Computed values

r2SCAN gives Nb3Ta3W2 [Imm2, No. 44] (pressurized to 8 GPa) an a of 3.216 angstrom, a cell length b of 4.595 angstrom, a c-axis length of 18.21 angstrom, a density ρ of 14.67 g/cm3, an average nearest-neighbor distance of 2.765 angstrom and a shortest Ta–neighbor distance in the first coordination shell of 2.787 angstrom.

PET-OMat-S+D3(BJ) (machine-learned potential) gives GaIn2Se2Te [Cm, No. 8] (remark: without LO-TO splitting) a highest optical phonon frequency at Γ of 248 cm-1.

r2SCAN predicts that Ga5C3N [P63mc] (on the lattice of Al5C3N) (remark: doubtful: the result may have an error that comes from the set-up or the analysis) has an average distance from the Ga site to the atoms in its nearest-neighbour shell of 1.957 angstrom.

r2SCAN predicts that Hg3Mg2Te5 [I-4m2, No. 119] has a computed smallest valence-to-conduction band gap at the same k-point of 0.655 eV.

r2SCAN+rVV10 predicts that Zr3VIn2C2 [P3m1] has a ΔHf of -0.72 eV per atom.

r2SCAN gives C7Si5Ti2 [R3m, No. 160] (-0.75% (0001) biaxial strain) a conduction-band effective mass of 0.53 m0.

rev-vdW-DF2 gives AsTe2 [C2/m, No. 12] (-1% [100] uniaxial strain) (remark: doubtful) a computed VBM–CBM gap of 0.00 eV.

PBEsol+DMFT predicts that CrCuRbTe2 [I-4m2, No. 119] has a max. long-lived d moment (PM state) of 4.139 Bohr magnetons and a maximum equal-time d-shell moment of 4.258 Bohr magnetons.

r2SCAN predicts that Pd4RuZn5 [P4/mmm, No. 123] has a ΔHf of -0.45 eV per atom.

PET-OMat-S+D3(BJ) (machine-learned potential) gives C10H12As2 [P-1, No. 2] a Voigt–Reuss–Hill shear modulus of 5.99 GPa, a Hill Young's modulus EH of 15.01 GPa and a Poisson's ratio νH in the Hill approximation of 0.253.

MACE-MPA-0 (machine-learned potential) gives CdHgMg2Se4 [P3m1, No. 156] a Voigt–Reuss–Hill shear modulus of 15.24 GPa, a Hill Young's modulus EH of 40.81 GPa, a single-crystal elastic constant C11 of 63.93 GPa, a single-crystal elastic constant C12 of 35.84 GPa, a single-crystal elastic constant C13 of 27.64 GPa and a single-crystal elastic constant C33 of 70.90 GPa.

vdW-DF2 predicts that O5TiW [Pmc21, No. 26] (+0.75% [100] uniaxial strain) has a computed VBM–CBM gap of 0.59 eV.

PBEsol predicts that L12 TiPt3 [Pm-3m] (-3% uniaxial strain along [110]) has an avg. Fermi velocity vF of 2.544 10⁵ m/s, a strain energy per atom of 16.39 meV atom⁻¹ and a stress along the uniaxial loading direction (positive for tension) of -12.41 GPa.

rev-vdW-DF2 gives Ge3Se2Te [P3m1] an a of 4.050 angstrom, a c-axis length of 10.35 angstrom, a density ρ of 5.686 g/cm3 and an average nearest-neighbor distance of 2.739 angstrom.

r2SCAN gives FeMg5Zr6 [Immm, No. 71] a ΔHf of 0.11 eV per atom.

HSE06 gives HfZr2O6 [P-3m1] a computed smallest valence-to-conduction band gap at the same k-point of 5.330 eV.

PBEsol predicts that HfN2Zr2 [Immm, No. 71] has a density of states N(E) averaged over approximately EF ± 0.2 eV of 0.465 states/eV per atom, a Voigt–Reuss–Hill shear modulus of 108.4 GPa, a Hill Young's modulus EH of 275.8 GPa, a Poisson's ratio νH in the Hill approximation of 0.273, a longitudinal sound speed in the polycrystalline material of 6.149 km s⁻¹ and a shear sound speed (polycrystalline) of 3.439 km s⁻¹.

PBEsol predicts that Sc4GaC2Pb [P-6m2] has a min. optical phonon freq. at Γ (imag. as negative) of 52.32 cm-1.

r2SCAN+D3(BJ) predicts that InBi [P-6m2] (+1% uniaxial strain along [0001]) has an atomic volume of 29.2 A^3/atom. Experimentally, unstrained InBi (P4/nmm) has a volume of 29.88 Å³/atom (diffraction).

vdW-DF-C09 predicts that Na2SbTe4Y [P2/m, No. 10] has a reciprocal of the direction-averaged inverse hole effective mass of 0.292 m0.

r2SCAN predicts that tetragonal O3SrTi (+1.5% equibiaxial strain in (110), other strain components zero) has a computed smallest valence-to-conduction band gap at the same k-point of 2.212 eV. Measurements on unstrained O3SrTi (perovskite, I4/mcm) find a band gap of 3.26 eV (single crystal, 3 K, optical absorption).

r2SCAN gives Mn2Fe5Pt [P4mm] (remark: doubtful: the cell isn't fully relaxed) an atomic volume of 12.5 A^3/atom.

HSE06 gives P2Pb3Se6 [P-3, No. 147] (+1% [1-100] uniaxial strain) a computed VBM–CBM gap of 1.29 eV.

r2SCAN predicts that CoCu4Al7 [Cmm2] (at 4 GPa) has an atomic volume of 13.3 A^3/atom.